First-principles data

Q: What does MACE-MPA-0 (machine-learned potential) give for Sn3GeSi2N8 in Pm (-1% biaxial strain in the (100) plane)?
A: The V/N is 14 Å^3/atom.

Q: What does MACE-MPA-0 (machine-learned potential) give for cubic manganese disulfide in Pa-3, no. 205?
A: The V/N is 14 Å^3/atom.

Q: What does PBE+D3(BJ) give for CaH2O2 in P-3m1 (+0.75% biaxial strain in the (0001) plane)?
A: The effective mass of electrons is 0.48 m_e.

Q: What does DFT-PBE give for SnSi2 in I4/mmm?
A: The density ρ is 4.915 g cm⁻³, the avg. NN distance rNN is 2.683 Å, the a is 3.377 Å, the cell length c is 10.36 Å and the minimum pair distance r_min around Sn sites is 3.000 Å.

Task: estimate the GFN1-xTB (tight binding) result for willemite-II silicon nitride (under uniaxial strain of +2% in the [111] direction, other dimensions fixed).
Answer: elastic strain energy 4.950 meV atom⁻¹ and σ_uniaxial (tensile > 0) 7.487 GPa

Task: estimate the DFT-r2SCAN result for In2O3 in Pbca.
Answer: longest center-to-vertex distance in the O coordination polyhedron 2.278 Å

Q: What does revPBE give for monoclinic NbWV2O8 in P2/m, no. 10 (+1% [100] uniaxial strain)?
A: The calculated energy band gap is 0.0 eV.

Q: What does vdW-DF2 give for monoclinic ordered Cd0.5Hg0.5ClBr in P21/m, no. 11 (+0.8% [010] uniaxial strain)?
A: The effective mass of electrons is 0.33 m_e.

Q: What does DFT-r2SCAN give for AlInMnNi in P4/mmm (+3% biaxial strain in the (001) plane)?
A: The electronic DOS in a window of about ±0.2 eV centered on the Fermi energy is 0.451 states/eV per atom, the near-EF spin polarization is -15.47 % and the largest local magnetic moment (spin contribution) is 3.454 μ_B.

Q: What does PBEsol0 give for tetragonal Pb2TiSnO6 in P4mm, no. 99 (-1% [110] uniaxial strain)?
A: The calculated direct gap Eg,dir is 4.045 eV.

Task: estimate the r2SCAN+rVV10 result for beta-germanium nitride in P63/m, no. 176.
Answer: calculated energy band gap 2.7 eV

Q: What does DFT-r2SCAN give for monoclinic Ti5C2N3 in C2/m, no. 12?
A: The a is 9.567 Å, the cell length b is 4.267 Å, the cell length c is 6.761 Å, the density ρ is 5.191 g cm⁻³, the avg. NN distance rNN is 2.117 Å and the conventional-cell β is 134.9 °.

Task: estimate the DFT-PBE result for orthorhombic Pb2TiNbO6 in Pmm2, no. 25.
Answer: electronic DOS in a window of about ±0.2 eV centered on the Fermi energy 0.246 states/eV per atom

Q: What does DFT (LDA) give for SnS2 in I-42d (remark: doubtful: it includes the strain energy of another functional's geometry)?
A: The relative energy vs. the Fd-3m polymorph is 132.5 meV atom⁻¹.

Q: What does PBE+D4+U give for tetragonal CuBiO2 in P4mm, no. 99?
A: The V/N is 14 Å^3/atom.

Task: estimate the DFT-PBEsol result for Au10InBi in C2 (-0.5% biaxial strain in the (100) plane).
Answer: V/N 18 Å^3/atom

Task: estimate the GW (G₀W₀@PBE) result for α-lithium nitride.
Answer: calculated energy band gap 1.7 eV
In experiments on it, the band gap is 2.18 eV (hexagonal alpha-Li3N, single crystal, optical measurement).

Task: estimate the DFT-PBE result for monoclinic ordered Sn0.5Ge0.25Si0.25O2 in Pm, no. 6 (biaxial ε∥ = +1%, (001) plane).
Answer: longest center-to-vertex distance in the Si coordination polyhedron 1.939 Å and strain perpendicular to the (001) plane -1.114 %

Q: What does HSE06@PBE give for rhombohedral ordered Mg0.5Zn0.5SnO3 in R3, no. 146?
A: The calculated energy band gap is 3.5 eV.

Q: What does B3LYP give for cubic indium nitride?
A: The calculated energy band gap is 0.7 eV.
As measured, it has a band gap of 0.61 eV (zincblende, direct).

Q: What does DFT-PBEsol give for hexagonal LiC in P63/mmc, no. 194?
A: The formation energy is 2.1 eV/atom.
When Li2C2 (orthorhombic, Immm) is measured, the formation enthalpy is -59.5 kJ/mol (298.15 K).

Task: estimate the rigid-ion Morse (force field) result for rutile SnO2 in P42/mnm (-2% uniaxial strain along [001]).
Answer: V/N 12 Å^3/atom
In the lab, unstrained SnO2 (P42/mnm) shows a volume of 11.92 Å³/atom (diffraction).

Task: estimate the DFT-PBEsol result for trigonal ordered Zn0.5Hg0.5Se0.5Te0.5 in P3m1, no. 156.
Answer: formation energy -0.3 eV/atom

Task: estimate the HSE06@PBE result for AuAsSn2O6 in Pmm2.
Answer: calculated energy band gap 1.4 eV

Task: estimate the CHGNet 0.3.0 (machine-learned potential) result for HgS in P63mc.
Answer: minimum optical phonon frequency ω_min at the Γ point (imaginary modes negative) 22.26 cm^-1

Task: estimate the DFT-PBEsol result for rock-salt yttrium monosulfide in Fm-3m, no. 225.
Answer: density ρ 4.938 g cm⁻³, avg. NN distance rNN 2.730 Å, a 5.459 Å and mean bond length between the Y site and its 6 nearest neighbours 2.730 Å
In experiments on it, the density is 4.92 g/cm³ (cubic) and a = 5.49 Å.

Q: What does GFN1-xTB (tight binding) give for SnSi3Ge4 in Amm2 (+2.4% uniaxial strain along [010])?
A: The elastic strain energy is 3.638 meV atom⁻¹ and the σ_uniaxial (tensile > 0) is 2.002 GPa.

Q: What does DFT-PBE give for LuFe2GeC in Cmcm?
A: The largest local magnetic moment (spin contribution) is 0.980 μ_B.

Task: estimate the r2SCAN+D4 result for Ga4P3As in Amm2.
Answer: GH 55.82 GPa, isotropic Young's modulus in the Voigt–Reuss–Hill (VRH) scheme 137.8 GPa, Poisson's ratio (Voigt–Reuss–Hill average) 0.234, calculated Vickers hardness (empirical relation) 8.429 GPa and polycrystalline longitudinal sound velocity 5.977 km/s

Task: estimate the GFN1-xTB (tight binding) result for monoclinic ordered Si3.5Ge0.5C3 in Cm, no. 8 (under 4 GPa).
Answer: V/N 13 Å^3/atom

Q: What does DFT-r2SCAN give for cinnabar-type mercury telluride (biaxial ε∥ = +1%, (0001) plane)?
A: The V/N is 33 Å^3/atom.
In the lab, unstrained HgTe (F-43m) shows a volume of 33.50 Å³/atom (diffraction).

Q: What does MACE-MPA-0 (machine-learned potential) give for tetragonal EuBaTi2O6 in P4/mmm, no. 123?
A: The formation energy is -3.3 eV/atom.